DFT results

Calculations on the (11-20) surface of CdSnAs2 (R-3m) (6.0 Å film) with optB88-vdW yield a work function φ of 4.6 eV.

With PBEsol, we obtain for the (010) surface of HfPtSi (Pnma, No. 62) (5.8 Å slab) a work function φ of 4.6 eV.

With PBEsol, we obtain for the (010) surface of Ni₂GeSi (Pmc2₁, No. 26) (11.3 Å slab) a work function φ of 4.4 eV.

Calculations on the (100) surface of Co₄Pt₂Ni (C2/m, No. 12) (8.5 Å slab) with optB88-vdW yield a work function φ of 4.9 eV.

Calculations on a nanosheet of Hg₂PI (R3m, No. 160) (1 monolayer) with vdW-DF-cx (remark: doubtful) yield a work function φ of 3.9 eV.

Calculations on a Sb-on-S substitution (Sb_S) in a sheet of TiSSe (1 of 12 replaced) with PBE (remark: doubtful) yield a work function φ of 5.3 eV.

Calculations on the (112̄0) surface of HfMg (P6̄m2, No. 187) (4.6 Å slab) with PBE yield a work function φ of 3.5 eV.

Calculations on the (010) surface of NiAuSn₈ (C222, No. 21) (22.8 Å slab) with LDA yield a work function φ of 4.3 eV.

With PBEsol, we obtain for the (11-20) surface of WC-type ZrS (P-6m2) (8.6 Å film) a work function φ of 3.6 eV.

Calculations on the (110) surface of SrCu2N2 (P2/m) (7.5 Å film) with r2SCAN yield a work function φ of 3.4 eV.

With PBEsol, we obtain for the (110) surface of LaPt2Si2 (P4/nmm) (8.5 Å film) a work function φ of 4.1 eV.

Calculations on the (0001) surface of Mn₃Ge (P6₃/mmc, No. 194) (6.2 Å slab) with PBEsol (remark: doubtful) yield a work function φ of 4.7 eV.

With PBE, we obtain for the (100) surface of NbAs₂ (C2/m, No. 12) (8.1 Å slab) a work function φ of 4.4 eV.

Calculations on the (001) surface of Ag (Fm3̄m, No. 225) (8.0 Å slab) with r2SCAN yield a work function φ of 4.2 eV. Measurements on the (001) surface of Ag (Fm-3m) find a work function of 4.64 eV (fcc, single crystal, (001) face).

Calculations on the (001) surface of rock-salt ScN (Fm-3m) (9.0 Å film) with PBEsol yield a work function φ of 3.3 eV.

With PBE, we obtain for the (010) surface of TiGeSi (Imm2, No. 44) (8.7 Å slab) a work function φ of 4.2 eV.

With PBEsol, we obtain for the (110) surface of Li₂ZnGe (F4̄3m, No. 216) (10.8 Å slab) a work function φ of 3.4 eV.

Calculations on the (110) surface of Au3Cu (P4/mmm) (4.1 Å film) with PBEsol yield a work function φ of 5.3 eV.

With r2SCAN, we obtain for the (100) surface of WRuO₄ (Cmmm, No. 65) (10.2 Å slab) a work function φ of 5.7 eV.

With PBEsol, we obtain for the (010) surface of W₃Mo (P2₁/m, No. 11) (8.9 Å slab) a work function φ of 4.9 eV.

With PBE+D3(BJ), we obtain for the (112̄0) surface of Al₂AsBi (R3m, No. 160) (6.4 Å slab) a work function φ of 4.7 eV.

With PBE, we obtain for a (001)-oriented film of Au₂Al (≈9-Å-thick layer) a work function φ of 4.7 eV.

With r2SCAN, we obtain for the (001) surface of AgCuSn (I4/mmm, No. 139) (13.3 Å slab) a work function φ of 4.6 eV.

With LDA, we obtain for the (112̄0) surface of BaSn₅ (P6/mmm, No. 191) (10.7 Å slab) a work function φ of 4.0 eV.

With PBE, we obtain for a Ge-on-Sb substitution (Ge_Sb) (6-fold site) in a sheet of Sb₂Se₃ (x_Ge = 12.5%) a work function φ of 5.0 eV.

Calculations on a Bi-on-S substitution (Bi_S) in a sheet of In₆TeSe₃S₂ (1 of 6 replaced) with PBEsol (remark: doubtful) yield a work function φ of 5.6 eV.

With PBEsol, we obtain for a (110)-oriented film of WSi₂ (around 9 angstroms thick, outermost tungsten swapped out for niobium) a work function φ of 3.8 eV.

Calculations on the (001) surface of bcc Fe (Im3̄m, No. 229) (5.6 Å slab) with optB88-vdW yield a work function φ of 4.3 eV. Measurements on it find a work function of 4.67 eV ((001) face).

Calculations on the (010) surface of Ti₅VC₆ (C2/m, No. 12) (4.5 Å slab) with PBEsol yield a work function φ of 3.9 eV.

With PBE, we obtain for the (001) surface of FeB (Pnma, No. 62) (5.9 Å slab) a work function φ of 4.7 eV. In the lab, FeB (Pnma) shows a work function of 3.6 eV.

With PBE, we obtain for the (100) surface of Co2GeSi (C2/m) (17.3 Å film) a work function φ of 4.5 eV.

With PBE, we obtain for the (010) surface of Ta₂WMo₃ (Amm2, No. 38) (4.6 Å slab) a work function φ of 4.5 eV.